nickel monosilicide (space group Pmmn, no. 59), (010)-plane biaxial strain: +2.4% by DFT (PBEsol) => mean atomic volume 11.5 Å³ per atom [experiment: unstrained NiSi (Pnma): volume = 12.15 Å³/atom (diffraction)]
Ga2AsBi (space group P-4m2, no. 115), at 0.5 GPa by DFT (r2SCAN) => length of lattice vector a 5.257 Å, c-axis length 3.254 Å, crystal density 7.819 g/cm^3, average nearest-neighbor distance 2.720 Å, minimum first-shell coordination distance d_min of Bi 2.879 Å, longest Bi bond length in the first coordination shell 3.352 Å
Ga4Te2SeS (space group P3m1, no. 156) by MACE-MPA-0+D3(BJ) (machine-learned potential) => lowest q = 0 optical phonon frequency ν_opt (minus sign if imaginary) 21.05 cm⁻¹
NbW3 (space group Pm-3m, no. 221) by DFT (PBEsol) => crystal density 16.22 g/cm^3, average nearest-neighbor distance 2.857 Å, length of lattice vector a 4.040 Å, average nearest-neighbor distance at the 12-coordinate W site 2.857 Å
La4Ni3O10 (space group I4/mmm), +1.5% uniaxial strain along [001] by DFT (PBEsol) => ⟨ε⊥⟩ -0.466 %
cesium silver antimony bromide double perovskite, (001)-plane biaxial strain: -1% by DFT (r2SCAN) => crystal density 4.625 g/cm^3, average nearest-neighbor distance 3.012 Å, minimum first-shell coordination distance d_min of Ag 2.772 Å, longest Ag bond length in the first coordination shell 2.856 Å, lattice strain Δd/d0 of the (001) planes 0.801 %
Hf2Ti3N5 (space group R-3m, no. 166), -1.5% uniaxial deformation along [0001] by MACE-MPA-0 (machine-learned potential) => mean atomic volume 10.4 Å³ per atom
Sr2AgO6I (space group Fm-3m) by MACE-MPA-0 (machine-learned potential) => bulk modulus B 92 GPa
hafnium ditelluride (space group P-3m1, no. 164) by PBE+D3(BJ) (remark: doubtful) => crystal density 8.406 g/cm^3
Cs2LiMnC6N6 (space group Fm-3m, no. 225), -3% [110] uniaxial strain, lateral dimensions fixed by DFT (PBE) (remark: doubtful) => mean density of states in a window of roughly ±0.4 eV centred on EF 0.231 states/eV per atom, spin polarization near the Fermi level -100 %
La2AsF2Cl (space group P4mm, no. 99) by DFT (PBE) => mean atomic volume 20.7 Å³ per atom
rocksalt indium nitride, starting from the Cmcm structure by DFT (LDA) => mean atomic volume 12.4 Å³ per atom [experiment: InN (P63mc): volume = 15.39 Å³/atom (diffraction)]
rocksalt scandium nitride by HSEsol => calculated lowest direct bandgap 1.944 eV [experiment: smallest direct gap = 2.1 eV (rock-salt)]
Pd2Ni2GeSi3 (space group Pm, no. 6), +1.5% uniaxial deformation along [001] by DFT (PBE) => length of lattice vector a 5.469 Å, cell parameter along the b axis 3.412 Å, c-axis length 6.053 Å, crystal density 7.162 g/cm^3, average nearest-neighbor distance 2.362 Å, minimum first-shell coordination distance d_min of Ge 2.427 Å
PbSi5C3Ge3 (space group P3m1, no. 156), +1.5% uniaxial deformation along [1-100] by GFN1-xTB (tight binding) => mean atomic volume 17.8 Å³ per atom
Hf3ZrO8 (space group P-4m2, no. 115), -3% biaxial (001) strain at constant perpendicular cell length by DFT (PBE) (remark: doubtful) => minimum first-shell coordination distance d_min of O 2.053 Å